Calculated properties

[r2SCAN+D3(BJ)-ATM] AgHS (Ama2), S-site Se, 1 in 8: computed largest eigenvalue gap in the neighborhood of the Fermi level = 1.403 eV, computed highest occupied to lowest unoccupied eigenvalue gap = 1.403 eV
[HSE06] InGaZnO4 (R3m), Ir substituting for Ga, 1 in 4 (remark: doubtful): computed largest eigenvalue gap in the neighborhood of the Fermi level = 1.520 eV [measured: undoped InGaZnO4 (R-3m): band gap 3.27 eV (powder, optical gap)]
[HSE06] Rb2ZnGeSe4 (I-42m): computed largest eigenvalue gap in the neighborhood of the Fermi level = 2.797 eV, computed highest occupied to lowest unoccupied eigenvalue gap = 2.797 eV
[r2SCAN] Ga2AlPSb2 (P1): computed largest eigenvalue gap in the neighborhood of the Fermi level = 0.585 eV, computed highest occupied to lowest unoccupied eigenvalue gap = 0.585 eV
[HLE17] wurtzite ZnTe (P63mc), Zn-site Ta, 1 in 18 (remark: doubtful): computed largest eigenvalue gap in the neighborhood of the Fermi level = 0.818 eV [measured: ZnTe (P63mc): band gap 2.3 eV (nanostructure, micro-photoluminescence of single nanowires at room temperature)]
[HSE06] BaSrGeO4 (P21/m), neutral O interstitial, 28-atom cell: computed largest eigenvalue gap in the neighborhood of the Fermi level = 5.097 eV, computed highest occupied to lowest unoccupied eigenvalue gap = 5.097 eV
[PBE0] BaH4O2Br2 (C2/c), neutral O-site vacancy, 36-atom cell: computed largest eigenvalue gap in the neighborhood of the Fermi level = 6.433 eV, computed highest occupied to lowest unoccupied eigenvalue gap = 6.433 eV
[HSE06] scandium aluminum tantalum oxide (ScAlTa2O8) (P2/m), neutral O-site vacancy (next to 1 Al and 2 Ta), 24-atom cell: computed largest eigenvalue gap in the neighborhood of the Fermi level = 2.605 eV, computed highest occupied to lowest unoccupied eigenvalue gap = 0.678 eV
[TASK] MgHgTe2 (P-4m2): computed largest eigenvalue gap in the neighborhood of the Fermi level = 1.473 eV, computed highest occupied to lowest unoccupied eigenvalue gap = 1.473 eV
[r2SCAN] ordered BeGeP1.5As0.5 (C2), Be-site B, 1 in 8: computed largest eigenvalue gap in the neighborhood of the Fermi level = 0.627 eV, computed highest occupied to lowest unoccupied eigenvalue gap = 0.000 eV
[DD-PBE0+SOC] manganese aluminum silicide (MnAlSi) (Pnma): computed largest eigenvalue gap in the neighborhood of the Fermi level = 0.909 eV, computed highest occupied to lowest unoccupied eigenvalue gap = 0.909 eV
[N12] Te3Se8IO3 (P1), middle pair: computed largest eigenvalue gap in the neighborhood of the Fermi level = 0.880 eV, computed highest occupied to lowest unoccupied eigenvalue gap = 0.880 eV